Computed values

Formula  Space group  Case  experiment  Theory  Remark  Highest zone-center phonon frequency [cm-1]
zinc-blende AlP  F-43m, cubic  (001) in-plane biaxial strain of +1.5%  unstrained AlP (F-43m): zone-centre TO phonon = 54.6 meV, or 440 cm⁻¹ (300 K)  r2SCAN  without LO-TO splitting  432
orthorhombic In3AsSb2  Imm2, orthorhombic  uniaxial strain ∥ [100]: +0.75%  -  MACE-MPA-0 (machine-learned potential)  without LO-TO splitting  198
HfMoNi  Imma  -  -  SevenNet-0 (machine-learned potential)  without LO-TO splitting  274
c-BN  -  (001) in-plane biaxial strain of -1.6%  unstrained BN (zinc blende (cubic), F-43m): highest zone-centre phonon = 1056 cm⁻¹ (Raman scattering)  PBE  without LO-TO splitting  1063